Q: What does WC give for monoclinic Na2Pt2P2S7O (space group Cm, #8)?
A: The V/N is 21.6 Å3/atom.

Q: What does PET-MAD-S 1.6+D3(BJ) (machine-learned potential) give for MgCdSi2As4 (space group I-4)?
A: The V/N is 23.3 Å3/atom.

Q: What does WC give for hexagonal tricopper silicide (space group P63/mmc, #194)?
A: The calculated E_gap is 0.00 eV.

Q: What does r2SCAN give for monoclinic NiCu2 (space group C2/m, #12)?
A: The V/N is 11.0 Å3/atom.

Q: What does HSE06 give for rhombohedral bismuth(III) sulfide (space group R-3c, #167) (-0.8% strain applied along the [0001] axis)?
A: The V/N is 27.9 Å3/atom.
As measured, unstrained Bi2S3 (Pnma) has a volume of 25.35 Å³/atom (diffraction).

Task: estimate the PBEsol+D4 result for CsIBr2 (space group R-3m).
Answer: bulk elastic modulus 13 GPa

Task: estimate the PBEsol result for hexagonal Ti6AgAl (space group P-6m2, #187).
Answer: V/N 16.3 Å3/atom

Q: What does r2SCAN give for cadmium silicon phosphide chalcopyrite (+1% strain applied along the [100] axis) (remark: without LO-TO splitting)?
A: The highest optical phonon frequency at Γ is 477 1/cm.

Task: estimate the r2SCAN result for orthorhombic RhGe2 (space group Pnnm, #58).
Answer: ΔE_f -0.28 eV/atom

Task: estimate the HSE06 result for tetragonal Mg3SnSe4 (space group P4/mmm, #123) (using the Mg3SnS4 cell parameters).
Answer: calculated E_gap 0.00 eV

Task: estimate the LDA result for triclinic CaTlSbBr3Cl3 (space group P1, #1).
Answer: directional harmonic mean hole mass ⟨1/m_h*⟩⁻¹ 1.513 m0

Q: What does HSEsol give for orthorhombic MoCoRh5Al (space group Pmmm, #47)?
A: The near-Fermi-level density of states (DOS, window half-width ≈ 0.2 eV) is 0.361 states/eV per atom.